First-principles data

Within LAK, LaSr2NbO6 in P4/mmm (remark: doubtful: it includes the strain energy of another functional's geometry) is found to have a formation energy per atom of -2.95 eV/atom.
Within GGA-PBE, CoPtIr2Si4 in Pm is found to have a formation energy per atom of -0.66 eV/atom.
Pb4GeSeTe4 in R3m was studied in rSCAN (remark: doubtful: it includes the strain energy of another functional's geometry), where its formation energy per atom equals -0.39 eV/atom.
Mg2AgGe in F-43m was studied in r²SCAN, where its formation energy per atom equals 0.07 eV/atom.
Within PET-OMat-S (machine-learned potential), CdTe in P63/mmc is found to have a formation energy per atom of -0.25 eV/atom. As measured, CdTe (F-43m) has a formation enthalpy of -101 kJ/mol (metal solution calorimetry).
RbYCr2O6 in P4/mmm was studied in GGA-PBE, where its formation energy per atom equals -2.18 eV/atom.
MoWCrN3 in P3m1 was studied in DFT-LDA (remark: doubtful: it includes the strain energy of another functional's geometry), where its formation energy per atom equals -0.71 eV/atom.
Within GGA-PBEsol, NbSiC2 in P3m1 is found to have a formation energy per atom of 0.03 eV/atom.